First-principles data

Tl$_2$HgCdInTa$_3$O$_{14}$ [C2/c] by DD-RSH-CAM with spin-orbit coupling => theoretical band gap 2.95 eV
Zn16Sn15TeO48 [R3] by r2SCANh => theoretical band gap 2.23 eV
BaWS$_4$ [Pnma] by r2SCAN+rVV10 => theoretical band gap 1.66 eV
PdS2 [C2/c] by hybrid DFT (HSE06) => theoretical band gap 1.09 eV [experimental value: PdS2 (Pbca): band gap 0.8 eV (powder, upper end of quoted experimental range 0.7-0.8 eV)]